crystal & symmetry & system & method & remark & result & expt. \\
\hline
Pb$_2$YSbO$_6$ & C2/m & +3% shear strain between [001] and [010] & DFT (LDA) & - & computed direct gap E$_g$,dir 2.328 eV & - \\
Ge$_3$Ga$_3$Sb$_3$SeS$_2$ & P31m & - & HISS & - & computed direct gap E$_g$,dir 1.087 eV & - \\
AlSc$_3$N$_4$ & Pm-3m & at 8 GPa & LC-ωPBE & - & computed direct gap E$_g$,dir 6.259 eV & - \\
PtSeS & P2/m & - & DFT (r2SCAN) & - & computed direct gap E$_g$,dir 0.919 eV & - \\
AlInAu$_2$S$_2$Se$_2$ & C2 & -2% biaxial strain in the (010) plane & r2SCANh & - & computed direct gap E$_g$,dir 2.854 eV & - \\
GaAcF$_6$ & R-3m & at 16 GPa & r2SCAN50 & - & computed direct gap E$_g$,dir 13.64 eV & - \\
ScK$_2$CsP$_2$O$_8$ & P-3m1 & -1.2% uniaxial strain along [11-20] & DFT (PBEsol) & - & computed direct gap E$_g$,dir 4.417 eV & - \\
Li$_2$CsAsBr$_6$ & R-3 & - & r2SCAN0 & - & computed direct gap E$_g$,dir 4.848 eV & - \\
Cd$_3$HgSTe$_3$ & R3m & - & HISS & - & computed direct gap E$_g$,dir 0.945 eV & - \\
half-Heusler NiLuSb & - & at 4 GPa & MGGAC & - & computed direct gap E$_g$,dir 1.359 eV & - \\
CsScS2 & P63/mmc & -3% uniaxial strain along [1-100] & HISS & - & computed direct gap E$_g$,dir 3.875 eV; elastic strain energy 6.023 meV/atom; σ (uniaxial, tension positive) -2.511 GPa & - \\
BiLiTe$_2$ & R-3m & - & DFT (PBEsol) & - & computed direct gap E$_g$,dir 1.036 eV & - \\
Bi$_2$Sr$_2$O$_2$S$_3$ & C2/m & - & RS-DDH & - & computed direct gap E$_g$,dir 2.298 eV & - \\
BiHgSrK & F-43m & - & hybrid DFT (HSE06) & - & computed direct gap E$_g$,dir 1.066 eV & - \\
Ga$_2$SiS & I-42d & -1% uniaxial strain along [100] & DFT (r2SCAN) & - & computed direct gap E$_g$,dir 1.883 eV & - \\
AgCuSc2Se4 & I-42m & +1.5% uniaxial strain along [001], other dimensions held & hybrid DFT (HSE06) & - & computed direct gap E$_g$,dir 2.355 eV & - \\
NaLa2TaO6 & P21/c & +0.75% shear strain between [010] and [100] & DD-RSH-CAM & - & computed direct gap E$_g$,dir 7.286 eV & - \\
SrCa$_2$O$_3$ & P-3m1 & - & DFT (LDA) & - & computed direct gap E$_g$,dir 3.484 eV & - \\
BiIn$_4$Sb$_3$ & P-43m & +2.4% uniaxial strain along [001] & CAM-B3LYP & doubtful: the cell may not be fully relaxed & computed direct gap E$_g$,dir 1.577 eV; σ (uniaxial, tension positive) 1.174 GPa & - \\
Bi$_6$Ca$_4$O$_{13}$ & Amm2 & at 20 GPa & DFT (LDA) & - & computed direct gap E$_g$,dir 1.752 eV & Bi6Ca4O13 (Amm2) at ambient pressure: band gap = 2.82 eV (powder, diffuse reflectance) \\
Pb$_3$Sn$_2$Se$_2$Te$_3$ & R3m & - & hybrid DFT (HSE06) & - & computed direct gap E$_g$,dir 0.635 eV & - \\
strontium zirconate & Imma & - & hybrid DFT (HSE06) & - & computed direct gap E$_g$,dir 5.296 eV & - \\
Ti$_2$Ba$_3$S$_7$ & I4/mmm & at 0.5 GPa & DFT (r2SCAN) & doubtful: the gap is so narrow that the bands may be crossed or inverted & computed direct gap E$_g$,dir 0.340 eV & - \\
MgZn2Se2Te & Cm & - & hybrid DFT (HSE06) & - & computed direct gap E$_g$,dir 2.416 eV & - \\